Crystal	Space group	System	observed	Method	Remark	Result
TaAsF	P3m1	-	-	rev-vdW-DF2	doubtful	lowest optical phonon at the zone centre (negative if imaginary) 63.65 cm⁻¹
Fe₂Pd₃Pt₃	#99	-2.25% isotropic strain within the (001) plane	-	EAM (force field)	-	volume 13.7 Å³ per atom
Fe₂O₆SiSr	#5	-	-	r2SCAN meta-GGA	-	net magnetic moment 0.00 μB per atom
NbO₅Ta	#11	+1.2% [010] uniaxial strain	-	DFT (PBE)	-	energy relative to the unstrained cell 3.465 meV/atom; uniaxial stress, positive in tension 7.130 GPa
AuBiCuSn	#156	-2% isotropic strain within the (112̄0) plane	-	DFT (PBE)	-	strain normal to the (11-20) plane 2.626 %
Al₄As₆GaIn	#21	+2.4% isotropic strain within the (001) plane	-	HSE06@PBE	-	calculated band gap 1.61 eV
HfSi₄WZr₂	#6	-	-	DFT (PBEsol)	-	volume 16.2 Å³ per atom
alpha-cristobalite SiO2	P41212	-	SiO2 (quartz, P3121): band gap = 9.0 eV (approximate)	HSE03	-	calculated band gap 7.10 eV
SeZn	-	-	band gap = 2.8 eV (cubic)	LDA+U	-	calculated band gap 1.38 eV
Al₂In₄N₅P	#156	-	-	MACE-MPA-0 (machine-learned potential)	-	bulk modulus 113 GPa
C₂Ta₃W	#164	P3̄m1 configuration, 12% heteroatomic pairs	-	PET-MAD-S 1.6 (machine-learned potential)	-	formation energy -0.55 eV per atom
hcp La	P63/mmc	-0.8% biaxial strain in the (0001) plane	unstrained La (Fm-3m): volume = 37.30 Å³/atom (diffraction)	BLYP	-	volume 39.9 Å³ per atom
Ni₃O₁₂Si₄Sr	#5	-	-	PBE+U	-	formation energy -2.67 eV per atom
TiVFe2	P4/mmm	+1% biaxial strain in the (001) plane	-	DFT (PBEsol)	-	strain normal to the (001) plane -1.003 %
GeInO₇SiY	#1	-1% isotropic strain within the (001) plane	-	DFT (PBE)	-	lattice constant a 4.816 Å; lattice constant b 5.563 Å; lattice constant c 5.730 Å; density 4.756 g/cm³; mean distance to the nearest neighbour 1.783 Å; shortest distance from Ge to its first shell of neighbours 1.750 Å
AlAuCuPt	#47	at 9 gigapascals	-	DFT (PBEsol)	-	lattice constant a 3.663 Å; lattice constant b 3.785 Å; lattice constant c 3.936 Å; density 14.68 g/cm³; mean distance to the nearest neighbour 2.634 Å; mean distance from the Au site to its 12 nearest neighbours 2.684 Å
MgRuSn₄	#140	-	volume = 21.21 Å³/atom (diffraction)	DFT (PBEsol)	-	volume 21.7 Å³ per atom
KSbO3	Fd-3m	-	-	PET-OMAD-S (machine-learned potential)	-	energy relative to the R-3 structure 28.27 meV/atom
IrRhCo2	P2/m	-	-	MACE-MPA-0 (machine-learned potential)	-	volume 13.4 Å³ per atom
KCrF3	Pm-3m	at 8 GPa	KCrF3 (monoclinic perovskite (I112/m), C2/m) at ambient pressure: ordered moment = 3.34 μB (for Cr, 10 K, neutron powder diffraction)	DFT-LDA	-	density of states within about 0.2 eV of the Fermi level 0.165 states/eV per atom; spin polarisation near the Fermi level 99.99 %; largest spin moment on one atom 3.705 μB
Hf3Ti2MoN6	Pm	-1.6% biaxial strain in the (010) plane	-	r2SCAN meta-GGA	-	lattice constant a 5.362 Å; lattice constant b 3.152 Å; lattice constant c 7.423 Å; density 10.74 g/cm³; mean distance to the nearest neighbour 2.128 Å; shortest distance from N to its first shell of neighbours 2.009 Å
CdHg₂Mg₂Te₅	#119	+3% isotropic strain within the (110) plane	-	DFT-LDA	-	volume 33.6 Å³ per atom
Co₉S₈	#225	-1.5% isotropic strain within the (110) plane	-	DFT-LDA	-	density of states within about 0.4 eV of the Fermi level 0.397 states/eV per atom
Ba₂O₆PbSn	#65	at the lattice parameters of Ba₂SnTiO₆	-	HSE06 hybrid DFT	-	calculated smallest direct gap 2.428 eV
Al₂As₅In₅P₂	#160	+1% [0001] uniaxial strain	-	DFT (PBEsol)	-	mean transverse strain -0.226 %
27R-CSi	#160	+1.2% isotropic strain within the (0001) plane	-	EDIP (force field)	-	energy relative to the unstrained cell 4.660 meV/atom; mean in-plane stress, positive in tension 5.921 GPa
NbSi₆W₂	#12	-	-	PET-OMat-S (machine-learned potential)	without LO-TO splitting	highest zone-center phonon frequency 413 cm⁻¹
rock-salt MgS	Fm-3m	+0.75% biaxial strain in the (111) plane	-	HSE06@PBE	-	calculated band gap 3.80 eV
Ga5AlAs6	R3	+1.2% biaxial strain in the (0001) plane	-	DFT (PBE)	-	strain normal to the (0001) plane -0.450 %
MgH2O2	-	sheet	-	PBEsol+D3(BJ)	-	lowest optical phonon at the zone centre (negative if imaginary) 278.7 cm⁻¹
FeRu	#166	-	-	r2SCAN meta-GGA	not the ground state; doubtful: it includes the strain energy of another functional's geometry	formation energy 0.21 eV per atom
MoN₆Nb₅	#187	-	-	DFT (PBE)	doubtful: it includes the strain energy of another functional's geometry	formation energy -1.01 eV per atom